Simulation summary

Formula & Symmetry & Case & Method & Remark & Result & measured \\
\hline
CrCl3 & C2/m & - & HSE06 & - & a-axis lattice constant 6.030 Å; unit-cell parameter b 10.444 Å; c-axis lattice parameter 6.964 Å; β 105.95 degrees & a = 5.959, b = 10.321, c = 6.114 Å (monoclinic layered, 298 K, single crystal diffraction, on the paper's own axes) \\
SnGa$_4$Se$_7$ & Pc & at the r2SCAN+rVV10 geometry & CAM-B3LYP & - & computed band gap 5.15 eV & band gap 2.55 eV \\
D023 Al$_3$Hf & I4/mmm & - & r²SCAN0 & - & a-axis lattice constant 3.969 Å; c-axis lattice parameter 17.046 Å & a = 3.98 Å (ZrAl3 type (DO23), slightly Al-rich) \\
Heusler MnRu$_2$Si & - & - & r²SCAN0 & in its own antiferromagnetic order & magnetic moment per atom 0.00 μ_B/atom & - \\
Li$_2$MoO$_6$Te & P2$_1$/c & r²SCAN-relaxed geometry & B3LYP & - & computed minimum direct band gap 4.73 eV & - \\
MnRu$_2$Ge & Fm$\bar{3}$m & - & HSE06+D3 & in its own antiferromagnetic order & magnetic moment per atom 0.00 μ_B/atom & - \\
spinel Fe$_2$ZnO$_4$ & - & - & r2SCAN & - & enthalpy of formation -1.64 eV per atom & formation enthalpy -281.7 kcal/mol (298 K) \\
Ti5Ge3 & P63/mcm & - & vdW-DF3-opt2 & - & enthalpy of formation -0.72 eV per atom & formation enthalpy -558.4 kJ/mol (powder, 298 K, Knudsen effusion mass spectrometry) \\
Be$_4$B & P4/nmm & - & optB88-vdW & - & G$_{iso}$ 149 GPa; isotropic Young's modulus 329 GPa; isotropic Poisson ratio ν 0.105; c$_{11}$ 370 GPa; c$_{12}$ -11.9 GPa; c$_{13}$ 57.2 GPa & shear modulus 135 GPa (ceramic, contains BeO and BeB2 impurities and some porosity), Poisson's ratio 0.094 (ceramic, 1.5% voids) \\
ZrCuRbS$_3$ & Cmcm & r²SCAN-relaxed geometry & PBE0 & - & computed band gap 2.19 eV & band gap 1.44 eV (diffuse reflectance) \\
α-BiB$_3$O$_6$ & C2 & r²SCAN-relaxed geometry & r²SCAN with independent particles and G0W0's gap, at 589 nm & - & real part of the refractive index 1.77; n$_{max}$ − n$_{min}$ 0.109 & refractive index 1.7585 (single crystal, least principal value) \\
La2O2Te & I4/mmm & - & LAK & - & a-axis lattice constant 4.180 Å; c-axis lattice parameter 13.363 Å & a = 4.113, c = 13.08 Å (diffraction) \\
cubic perovskite ZrBaO$_3$ & - & - & revTPSS & - & a-axis lattice constant 4.208 Å & a = 4.19 Å \\
AlN & F-43m & - & RPBE & - & NAC-corrected ω$_{max}$ at Γ 855 cm⁻¹; zone-center LO phonon frequency 855 cm⁻¹ & zone-centre LO phonon 902 cm⁻¹ (zincblende) \\
lacunar spinel Nb$_4$GaS$_8$ & - & - & HSEsol & - & computed band gap 0.00 eV & band gap 0.13 eV (cubic lacunar spinel, single crystal, 300 K, infrared reflectivity) \\
NiTiSb & F$\bar{4}$3m & - & PBE0 & - & V/N 17.4 Å³ per atom & volume 16.92 Å³/atom (diffraction) \\
NaCl-type LiH & - & - & RPBE & - & K$_0$ 34 GPa & bulk modulus 35.7 GPa (NaCl structure) \\
cubic TiSrO$_3$ & - & - & r2SCAN & - & high-frequency relative permittivity 5.64 & electronic permittivity 6.2 (from n squared) \\
FeKO$_2$ & Pbca & - & revPBE & - & V/N 16.7 Å³ per atom & volume 15.55 Å³/atom (diffraction) \\
AlCaLiF$_6$ (LiCAF) & - & - & optB86b-vdW & - & a-axis lattice constant 5.025 Å; c-axis lattice parameter 9.635 Å & a = 5.02, c = 9.67 Å (colquiriite) \\
ThSi2-type BaGe$_2$ & - & - & HSE06 & - & V/N 28.2 Å³ per atom & volume 27.93 Å³/atom (diffraction) \\
fluorite-type SrF$_2$ & - & - & r2SCAN & - & total (electronic + ionic) dielectric constant 6.7 & static permittivity 6.5 (fluorite, 298 K) \\
Sn$_2$K$_2$S$_5$ & C2/c & - & r²SCAN0 & - & V/N 26.6 Å³ per atom & - \\
NaH & Fm$\bar{3}$m & - & r2SCAN & - & enthalpy of formation -0.28 eV per atom & formation enthalpy -0.292 eV/atom (rock-salt, 298 K) \\
hexagonal CrSi$_2$ & - & - & vdW-DF3-opt2 & - & V/N 11.8 Å³ per atom & volume 12.02 Å³/atom (diffraction) \\
Sn$_3$HgCs$_2$Se$_8$ & P2$_1$2$_1$2$_1$ & - & r2SCAN & - & cohesive energy 3.00 eV per atom & - \\
hcp Mg & P6$_3$/mmc & - & LDA & - & V/N 21.6 Å³ per atom & volume 23.24 Å³/atom (diffraction) \\
rock-salt CaS & Fm-3m & - & r²SCAN+rVV10 & - & a-axis lattice constant 5.674 Å & a = 5.697 Å \\
filled skutterudite Ru$_4$LaSb$_{12}$ & - & - & vdW-DF2 & - & K$_0$ 68 GPa & bulk modulus 98 GPa \\
C15 Co$_2$Sc & - & - & PBEsol & - & magnetic moment per atom 0.00 μ_B/atom & - \\
orthorhombic Cs2ZnGe3Te8 & P2_12_12_1, No. 19 & - & PBEsol & - & a-axis lattice constant 8.145 Å; unit-cell parameter b 12.887 Å; c-axis lattice parameter 18.644 Å & a = 8.134, b = 13.114, c = 18.826 Å (293 K, diffraction, on the paper's own axes) \\
Li$_3$BO$_3$ & P2$_1$/c & - & HSE06+D3 & - & a-axis lattice constant 3.168 Å; unit-cell parameter b 9.030 Å; c-axis lattice parameter 8.169 Å; β 100.64 degrees & - \\